{"formula": "orthorhombic Au4LaSr", "sg": "Imm2", "xc": "linear response in PBEsol", "EPC constant λ": 0.47}
{"formula": "rhombohedral Hf4O24P6Sr", "sg": "R-3", "xc": "DFT (r2SCAN)", "calculated direct gap Eg^dir [eV]": 5.89}
{"formula": "Zn2GeSe4", "sg": "P-42m", "xc": "r²SCAN+rVV10", "enthalpy of formation [eV/atom]": -0.6}
{"formula": "monoclinic RbSbSn3Te5", "sg": "Cm", "xc": "hybrid DFT (HSE06)", "calculated direct gap Eg^dir [eV]": 0.40}
{"formula": "Ca2Rh2H5", "sg": "P4/mmm", "xc": "anisotropic Eliashberg theory in r²SCAN", "anisotropic Eliashberg Tc (r2SCAN) [K]": 0.0}
{"formula": "tetragonal BF4Rb", "sg": "I4_1/amd", "xc": "DD-r²SCANH with spin-orbit coupling", "Eg^dir − Eg (DD-r2SCANH) [eV]": 0.00}
{"formula": "hexagonal Ba2CaCl6", "sg": "P-62m", "xc": "hybrid DFT (HSE06)", "calculated direct gap Eg^dir [eV]": 5.38}
{"formula": "trigonal BaCd2P2", "sg": "P-3m1", "xc": "DD-r²SCANH with spin-orbit coupling", "calculated bandgap energy [eV]": 1.6, "observed": "band gap 1.46 eV (powder, photoluminescence)"}
{"formula": "cubic antiperovskite IK3O", "xc": "DFT (r2SCAN)", "high-frequency dielectric constant ε∞": 2.97}
{"formula": "cubic Br6Cs2IrTl", "sg": "Fm-3m", "xc": "DFT (r2SCAN)", "volumetric mass density [g cm⁻³]": 5.36, "cohesion energy [eV/atom]": 3.05}
{"formula": "hexagonal PPtY2", "sg": "P6_3/mmc", "xc": "DFT (r2SCAN)", "enthalpy of formation [eV/atom]": -1.4}
{"formula": "trigonal Pb3S4Zn4", "sg": "P3m1", "case": "wavelength: 555, thickness: 200", "xc": "DFT-PBEsol", "smallest eigenvalue of the plasma frequency tensor [eV]": 0.14, "second-largest principal plasma energy ħω_p as a fraction of the largest": 1, "optical reflectance for 555 nm light [%]": 45, "LSPR quality factor −ε′/ε″ (λ = 555 nm)": 0.00, "perceptual lightness L*": 73, "color coordinate a*": 1}
{"formula": "orthorhombic AlPSi2", "sg": "Pmm2", "xc": "DFT (r2SCAN)", "enthalpy of formation [eV/atom]": -0.3}
{"formula": "Zr2CH2", "sg": "P-3m1", "xc": "r²SCAN+rVV10, from the optical spectrum", "free-carrier plasma energy [eV]": 4.36}
{"formula": "cubic Mo2O6Pb", "sg": "Fm-3m", "xc": "DFT-PBEsol", "mean atomic volume [Å³/atom]": 13}
{"formula": "KSb5S8", "sg": "Pc", "xc": "hybrid DFT (HSE06)", "calculated bandgap energy [eV]": 2.2, "observed": "optical gap 1.82 eV (crystalline)"}
{"formula": "monoclinic O2Si", "sg": "P2_1/c", "xc": "r²SCAN+rVV10", "volumetric mass density [g cm⁻³]": 2.47, "cohesion energy [eV/atom]": 6.54, "observed": "O2Si (amorphous): cohesive energy 1851.5 kJ/mol, or 6.3967 eV per atom (298 K, enthalpy of atomisation from thermochemical data); O2Si (hexagonal quartz-like): density 2.65 g/cm³"}
{"formula": "trigonal HInSSi", "sg": "P-3m1", "xc": "r²SCAN+rVV10", "calculated bandgap energy [eV]": 0.9}
{"formula": "tetragonal Au2BiCs", "sg": "P4/nmm", "xc": "r²SCAN+rVV10", "magnetic moment [μB/atom]": 0.0}
{"formula": "orthorhombic P2Se6Sn", "sg": "Fdd2", "xc": "DFT (r2SCAN)", "high-frequency dielectric constant ε∞": 6.39}
{"formula": "cubic BiF6K", "sg": "Fm-3m", "xc": "DFT (r2SCAN)", "magnetic moment [μB/atom]": 0.0}
{"formula": "tetragonal As2Ir2K", "sg": "I4/mmm", "xc": "r²SCAN+rVV10", "mean atomic volume [Å³/atom]": 21}
{"formula": "trigonal Br9Rb3Sn2", "sg": "P3m1", "xc": "an independent-particle absorption spectrum (r²SCAN+rVV10, shifted to HSE06's gap)", "refractive-index anisotropy at 589 nm": 0.080, "real part of the complex refractive index at 589 nm": 1.30, "calculated absorption onset offset E_onset − Eg [eV]": 0.20}
{"formula": "monoclinic O6P2Pb", "sg": "P2_1/c", "xc": "DFT (r2SCAN)", "volumetric mass density [g cm⁻³]": 4.74, "E_hull (compound itself excluded from the hull) [meV/atom]": -20, "cohesion energy [eV/atom]": 5.15, "observed": "O6P2Pb (amorphous): density 5 g/cm³ (melt-quenched glass)"}
{"formula": "cubic BeLiPdPt", "sg": "F-43m", "xc": "DFT-PBEsol", "calculated bandgap energy [eV]": 0.0}
{"formula": "monoclinic HoNaO6Ti2", "sg": "P2_1/m", "xc": "hybrid DFT (HSE06)", "remark": "4f levels left out", "calculated direct gap Eg^dir [eV]": 3.90}
{"formula": "orthorhombic CrO4Zn", "sg": "Cmcm", "xc": "r²SCAN+rVV10", "remark": "without LO-TO splitting", "ω_max(Γ) [1/cm]": 985}
{"formula": "rhombohedral AuRa3", "sg": "R-3c", "xc": "DFT (r2SCAN)", "magnetic moment [μB/atom]": 0.0}
{"formula": "tetragonal Be3Li2Te4", "sg": "P-4m2", "xc": "r²SCAN+rVV10", "volumetric mass density [g cm⁻³]": 4.60, "E_hull (compound itself excluded from the hull) [meV/atom]": 100, "cohesion energy [eV/atom]": 3.37}
{"formula": "hexagonal K3Bi", "sg": "P63/mmc", "xc": "hybrid DFT (HSE06)", "calculated bandgap energy [eV]": 0.5}
{"formula": "orthorhombic BeNb", "sg": "Cmcm", "xc": "DFT-PBEsol", "ratio of the largest to the smallest principal resistivity": 1.78, "minimum eigenvalue of the electron-phonon resistivity tensor ρe-ph at 300 K [uOhm cm]": 21.94, "electrical resistivity of a square nanowire 8 nm wide at 300 K [uOhm cm]": 28.1, "Drude scattering time τ at 300 K [fs]": 5.9, "plasma frequency (PBEsol) [eV]": 5.36, "phonon-limited electrical resistivity at 77 K from the Ziman formula [uOhm cm]": 4.25}
{"formula": "orthorhombic KPb2", "sg": "Imma", "xc": "DFT-PBEsol", "volumetric mass density [g cm⁻³]": 7.15, "density of states at the Fermi energy [per eV per atom]": 0.52}